First-principles data

| Crystal | Space group | Case | Theory | Remark | Result | expt. |
|---|---|---|---|---|---|---|
| cesium cadmium indium telluride CsCdInTe3 | C2/c, No. 15 | - | PBEsol | - | mean atomic volume 39.6 Å³ per atom | volume = 39.58 Å³/atom (293 K, diffraction) |
| cubic CoO | Fm-3m, No. 225 | - | r²SCAN+U | - | mean atomic volume 9.7 Å³ per atom | volume = 9.65 Å³/atom (diffraction) |
| A15 Mo3Si | - | - | HSE06 | - | bulk modulus B 282 GPa | - |
| CaCl2-type CaBr2 | - | - | PBE | - | lattice parameter a 6.689 angstrom; b-axis length 6.975 angstrom; length of lattice vector c 4.379 angstrom | a = 6.584, b = 6.871, c = 4.342 Å (diffraction, on the paper's own axes) |
| lacunar spinel GaNb4S8 | - | - | r2SCAN | - | cohesive energy per atom 5.21 eV per atom | - |
| cesium lutetium sulfide CsLu7S11 | Cmce, No. 64 | - | rev-vdW-DF2 | - | mean atomic volume 24.8 Å³ per atom | volume = 25.13 Å³/atom (293 K, diffraction) |
| barium ruthenium oxide Ba4Ru3O10 | Cmce, No. 64 | - | B3LYP | - | mean atomic volume 15.3 Å³ per atom | - |
| alpha-Cd3As2 | I4_1/acd, No. 142 | - | PBEsol | - | lattice parameter a 12.602 angstrom; length of lattice vector c 25.430 angstrom | a = 12.67, c = 25.48 Å (α, body-centered tetragonal, single crystal, X-ray Weissenberg photographs) |
| rocksalt NiO | - | - | r²SCAN+U | - | mean atomic volume 9.2 Å³ per atom | volume = 9.08 Å³/atom (diffraction) |
| iron aluminum silicide Fe3Al2Si4 | Cmcm, No. 63 | - | PET-OMATPES (a learned potential that was trained on r²SCAN), at its own relaxed structure and not DFT's | - | mean atomic volume 12.2 Å³ per atom | volume = 12.81 Å³/atom (293 K, diffraction) |
| Hg2SO4 | P2/c | - | PBE | - | mean atomic volume 18.5 Å³ per atom | volume = 16.61 Å³/atom (diffraction) |
| ZnTa2O6 | P42/mnm | - | HSEsol | - | enthalpy of formation -2.71 eV per atom | - |
| wurtzite BeO | P63mc | - | r²SCAN+D4 | - | enthalpy of formation -3.02 eV per atom | formation enthalpy = -599 kJ/mol (298 K) |
| BaV2O6·H2O | P2_12_12_1, No. 19 | - | BEEF-vdW | - | bulk modulus B 26 GPa | - |
| hexagonal NbSi2 | - | - | r2SCAN | - | cohesive energy per atom 5.78 eV per atom | - |
| YGa intermetallic | Cmcm, No. 63 | - | r²SCAN+rVV10 | - | enthalpy of formation -0.77 eV per atom | formation enthalpy = -140 kJ/mol (powder, high-temperature direct synthesis calorimetry) |
| lead bismuth vanadium oxide Pb3BiV3O12 | Cc, No. 9 | - | HSE06, corrected for spin-orbit coupling | - | calculated Eg^dir 3.68 eV | - |
| D024 HfPd3 | P63/mmc | - | BEEF-vdW | - | lattice parameter a 5.696 angstrom; length of lattice vector c 9.352 angstrom | a = 5.606, c = 9.211 Å (TiNi3 type) |
| skutterudite LaRu4P12 | - | - | MS2 | - | lattice parameter a 8.059 angstrom | a = 8.06 Å (filled skutterudite) |
| sodium indium selenide NaInSe2 | R-3m, No. 166 | r²SCAN-relaxed geometry | DD-r²SCANH with spin-orbit coupling | - | calculated Eg^dir 2.49 eV | - |
| alpha-WC | - | - | HSEsol | - | G_iso 329 GPa; polycrystalline elastic modulus E 790 GPa; effective isotropic Poisson ratio 0.202; elastic stiffness constant C11 806 GPa; elastic stiffness constant C12 267 GPa; elastic stiffness constant C13 187 GPa | shear modulus = 282 GPa (hexagonal), Young's modulus = 706 GPa (hexagonal), Poisson's ratio = 0.22 (hexagonal), C11 = 720 GPa (single crystal, ultrasonic pulse-echo), C12 = 254 GPa (single crystal, ultrasonic pulse-echo), C13 = 267 GPa (single crystal) |
| Heusler LiPd2Ge | - | - | BEEF-vdW | - | enthalpy of formation -0.57 eV per atom | - |
| Ca12Al14O33 | I-4 | - | RPBE | the highest polar mode's | frequency of the q = 0 transverse optical mode 870 cm⁻¹ | - |
| NaCl-type KBr | - | - | PBE+D3 | - | frequency of the q = 0 transverse optical mode 117 cm⁻¹ | zone-centre TO phonon = 118 cm⁻¹ (infrared absorption maximum) |
| stannite-type Cu2ZnGeSe4 | - | - | MS2 | - | mean atomic volume 21.5 Å³ per atom | volume = 21.73 Å³/atom (diffraction) |
| zinc telluride ZnTe | - | - | LAK | - | lattice parameter a 6.223 angstrom | a = 6.102 Å (zincblende) |
| Pb7O4(BO3)Br3 | C2/c | - | optB88-vdW | - | calculated Eg^dir 1.89 eV | - |
| layered perovskite Sr2RuO4 | I4/mmm | - | optB88-vdW | - | calculated E_gap 0.00 eV | - |
| beta-NiAl | - | - | PBE+D3 | - | G_iso 81.9 GPa; polycrystalline elastic modulus E 212 GPa; effective isotropic Poisson ratio 0.297; elastic stiffness constant C11 227 GPa; elastic stiffness constant C12 148 GPa; elastic stiffness constant C13 148 GPa | shear modulus = 71.5 GPa (polycrystal, 295 K), Young's modulus = 188 GPa (B2, polycrystal, 298 K, stoichiometric), Poisson's ratio = 0.307, C11 = 212 GPa, C12 = 143.2 GPa (single crystal) |
| NaV2O4 | C2/c | - | optB86b-vdW | - | net spin moment 0.00 μB/atom | - |
| orthorhombic GdScO3 | - | - | AM05 | - | m_spin(Gd) 6.78 μB | - |
| γ-Ni31Si12 | - | - | vdW-DF2 | - | m_spin(Ni) 0.00 μB | - |